Computed values

| compound | symmetry | system | theory | remark | result | measured |
|---|---|---|---|---|---|---|
| SiAsH | P2₁3, cubic | - | HSE06 hybrid DFT | - | theoretical bandgap energy 2.95 eV | - |
| tetragonal germanium disulfide | I4̄2d, tetragonal | - | r²SCAN+rVV10 | - | magnetic moment 0.00 Bohr magnetons per atom | - |
| nickel orthovanadate (Ni₃V₂O₈) | R3̄m, rhombohedral | - | r²SCAN+U | - | ρ 4.86 g/cm^3 | Ni3V2O8 (Cmce): density 4.86 g/cm³ (powder, X-ray density, X-ray and neutron diffraction) |
| YMgAu | P6̄2m, hexagonal | - | DFT (PBE) | - | cell volume per atom 22.9 Å^3/atom | - |
| ErBi₂O₄I | P4/mmm, tetragonal | - | r²SCAN+rVV10 | - | ρ 8.94 g/cm^3; energy relative to the most stable decomposition products -55 meV per atom | - |
| CsAgZnF₅ | C2/c, monoclinic | - | r2SCAN meta-GGA | - | max. atomic moment 0.54 Bohr magnetons; saturation magnetic polarisation Js 0.00 T; lowest energy among non-FM spin configurations, referenced to FM -2.7 meV per magnetic atom | - |
| EuPb₃ | Pm3̄m, cubic | - | r2SCAN meta-GGA | - | incompressibility 43 GPa | - |
| Rb₂ZnFeO₄ | I4̄, tetragonal | - | DFT (PBE) | - | ρ 4.42 g/cm^3; energy relative to the most stable decomposition products 26 meV per atom; cohesive energy (E_coh) 3.91 eV per atom | - |
| Pr5Ru3Al2 | I213 | - | r2SCAN meta-GGA | - | incompressibility 77 GPa | - |
| Li₃La₃Tl₂In | P6̄2m, hexagonal | - | r2SCAN meta-GGA | - | magnetic moment 0.00 Bohr magnetons per atom | - |
| SrOsO4 | Pc | - | r2SCAN meta-GGA | - | theoretical bandgap energy 0.41 eV | - |
| Na₂FePo₂ | Ibam, orthorhombic | - | r²SCAN+rVV10 | - | ρ 5.85 g/cm^3; energy relative to the most stable decomposition products 85 meV per atom; cohesive energy (E_coh) 2.91 eV per atom | - |
| alpha-dipotassium ditelluride | - | - | DFT (PBE) | - | cell volume per atom 44.0 Å^3/atom | volume 43.66 Å³/atom (diffraction) |
| bromine monochloride (BrCl) | P1̄, triclinic | - | HSE06 hybrid DFT | - | theoretical smallest direct band-gap energy Eg,dir 1.50 eV | - |
| Li₂TaNbO₆ | R3, rhombohedral | - | DFT (PBE) | - | magnetic moment 0.00 Bohr magnetons per atom | - |
| Al₂V₃Mo₇O₁₈ | P1, triclinic | - | HSE06 hybrid DFT | - | theoretical bandgap energy 1.58 eV | - |
| Tb3TiBi5 | Imm2 | - | r²SCAN+rVV10 | - | cell volume per atom 30.6 Å^3/atom | - |
| LaAuSn | P6₃mc, hexagonal | spin polarisation off | r2SCAN meta-GGA | - | incompressibility 73 GPa | - |
| rhombohedral lanthanum oxyfluoride | R3̄m, rhombohedral | - | HSE06+D3 | - | formation enthalpy -4.06 eV per atom | formation enthalpy -1211 kJ/mol, or -4.184 eV/atom (powder, 298 K, oxide melt drop solution calorimetry) |
| RaPdI₆ | R3̄, rhombohedral | - | HSE06 hybrid DFT | - | theoretical bandgap energy 0.70 eV | - |
| rubidium niobate (RbNbO₃) | Imma, orthorhombic | - | r²SCAN+rVV10 | - | theoretical bandgap energy 4.58 eV | - |
| PrHCl2 | P63/mmc | - | optB86b-vdW | 4f levels left out | layer exfoliation energy 15.9 meV Å⁻²; monolayer ionization potential 7.62 eV; theoretical ΔE (lowest direct gap − fundamental gap, free-standing 1L) 0.08 eV; theoretical ΔEg (free-standing 1L − bulk) 0.31 eV; vacuum level difference across the freestanding monolayer 0.00 eV | - |
| tin thiohypodiphosphate (Sn₂P₂S₆) | P3̄1c, trigonal | - | r²SCAN+rVV10 | - | magnetic moment 0.00 Bohr magnetons per atom | - |
| CuAl₂Si₂N₅ | P2₁, monoclinic | - | r2SCAN meta-GGA | - | cell volume per atom 10.0 Å^3/atom | - |